{"formula": "L10 FeNi", "case": "(110)-oriented surface, 5.3 Å slab", "xc": "PBE", "magnetic moment [μ_B/atom]": 1.73}
{"formula": "monoclinic Ni2CoFe3", "sg": "C2/m, monoclinic", "case": "(010)-oriented surface, 3.6 Å slab", "xc": "PBE", "magnetic moment [μ_B/atom]": 1.98}
{"formula": "CoPtNi", "sg": "P4/nmm", "case": "(100) surface, 6.6 Å film", "xc": "PBEsol", "magnetic moment [μ_B/atom]": 0.97}
{"formula": "bcc Fe", "sg": "Im-3m", "case": "(111) surface, 9.0 Å film", "xc": "PBE", "magnetic moment [μ_B/atom]": 2.46}
{"formula": "Fe3CoPdNi", "sg": "Amm2", "xc": "r²SCAN", "magnetic moment [μ_B/atom]": 1.87}
{"formula": "orthorhombic Ni3Pd2Co", "sg": "Amm2, orthorhombic", "xc": "PBE", "magnetic moment [μ_B/atom]": 0.75}
{"formula": "B20 MnSi", "xc": "PBEsol", "magnetic moment [μ_B/atom]": 0.45, "measured": "saturation moment per atom = 0.2 μB (cubic B20, single crystal, SQUID magnetometry)"}
{"formula": "PtCo", "case": "slab model of the (110) surface, ca. 11 Å thick, outermost platinum exchanged for palladium", "xc": "WC", "magnetic moment [μ_B/atom]": 1.14}